crystal, space group, system, method, remark, result, measured
Ta3CSe3, R-3, "2D form, layer count 1", LDA, doubtful: it includes the strain energy of another functional's geometry, energy of formation -0.7 eV per atom, -
ScSeCl, Pmmn, -, evGW0@r²SCAN, -, calculated smallest direct gap 3.378 eV, -
CaYCuTe3 (calcium yttrium copper telluride), P21/m, -, r²SCAN, -, volume 30 Å³ per atom, -
Ge7Si6C3, R3m, -, BLYP, doubtful: it includes the strain energy of another functional's geometry, energy of formation 0.5 eV per atom, -
Sc8As3SeS4, R-3m, "tin incorporated on the arsenic sublattice, site fraction 1/6", HSE06, -, density of states within about 0.4 eV of the Fermi level 0.328 states/eV per atom, -
Zr2Ti2CrN5 (zirconium titanium chromium nitride), I4/mmm, "neutral missing zirconium atom, calculated in a cell of 50 atoms", HLE17, doubtful, density of states within about 0.4 eV of the Fermi level 0.354 states/eV per atom; spin polarisation near the Fermi level 14.28 %; net spin moment of the cell 16.92 μB; largest spin moment on one atom 3.468 μB, -
Cd2La2AgKF12, P-6, -, vdW-DF2, -, calculated band gap 2.8 eV, -
(010)-oriented Al3Ga3Sb2PAs3 surface, Cm, 6.1 Å thin film, PBEsol+D3, -, ionization potential 5.1 eV, -
Hf2ZrNbN4 (hafnium zirconium niobium nitride), P-6m2, "lead incorporated on the zirconium sublattice, site fraction 1/4", WC, -, density of states within about 0.4 eV of the Fermi level 0.354 states/eV per atom, -
Rh2Pt, I4/mmm, -, MACE-MPA-0 (machine-learned potential), -, bulk modulus 272 GPa, "Rh0.66Pt0.33 (fcc solid solution, Fm-3m): bulk modulus 259 GPa (300 K, synchrotron XRD in diamond anvil cell)"
In2Ga3PAs4, Cm, "neutral As vacancy (next to 2 Ga and 2 In), 30-atom cell, from the pure elements", LDA, doubtful: it includes the strain energy of another functional's geometry, defect formation energy 2.8 eV, -
MgNi2Cu3, R-3m, -, r²SCAN, -, energy of formation 0.0 eV per atom, -